Calculated properties

When LaSi (Pnma) is measured, the band gap is 0 eV (metallic, no gap). Calculations on FeB-type LaSi [Pnma] with GGA-PBEsol yield a calculated E_gap of 0.00 eV.
With LDA, we obtain for fluorite-type cobalt disilicide (strained +4.5% in shear between [110] and [001]) (remark: without LO-TO splitting) a maximum zone-center phonon frequency (no LO-TO splitting) of 362 cm-1.
Calculations on tetragonal Cu2SrGeP [I4mm] with MACE-MPA-0 (machine-learned potential) yield a frequency of the lowest Γ-point optical mode (negative values denote imaginary frequencies) of 20.28 cm-1.
Calculations on hexagonal PdLaSi [P-6m2] (+1.2% [1-100] uniaxial strain) with HISS+SOC yield a calculated E_gap of 0.00 eV.
In experiments on unstrained AlN (wurtzite, P63mc), the band gap is 6.1 eV (0 K). Calculations on wurtzite aluminium nitride [P63mc] (biaxially strained by -0.8% in the (11-20) plane) with HSE yield a calculated smallest direct gap of 5.702 eV.
Calculations on BaIr2Ni [R3m] with GGA-PBEsol yield a mean atomic volume of 22.0 Å^3/atom.
With GGA-PBEsol, we obtain for monoclinic SnZnAg2STe3 [Cm] an enthalpy of formation of -0.19 eV/atom.
In the lab, unstrained CuLuSi (P63/mmc) shows a volume of 17.33 Å³/atom (diffraction). Calculations on hexagonal CuLuSi [P63mc] (biaxially strained by +3% in the (0001) plane) with GGA-PBEsol yield a mean atomic volume of 17.1 Å^3/atom.
Calculations on monoclinic NbLaS4 [C2/c] with r²SCAN yield an orientationally averaged effective hole mass (harmonic average) of 0.509 m₀.
With Stillinger-Weber (force field), we obtain for trigonal zinc monosulfide (ZnS) [P3m1] (biaxially strained by +2.4% in the (0001) plane) an energy difference ΔE with respect to the unstrained lattice of 6.603 meV per atom and a mean in-plane stress σ_∥ (positive = tensile) of 2.320 GPa.
Calculations on orthorhombic nickel monosilicide (NiSi) [Pmmn] with r²SCAN yield a frequency of the lowest Γ-point optical mode (negative values denote imaginary frequencies) of 163.6 cm-1, an e-ph coupling constant of 0.147 and a conduction-electron mean free path at 300 K of 21.17 nm.
With EV93, we obtain for tetragonal InBN2 [P-4m2] an orientationally averaged effective hole mass (harmonic average) of 0.334 m₀.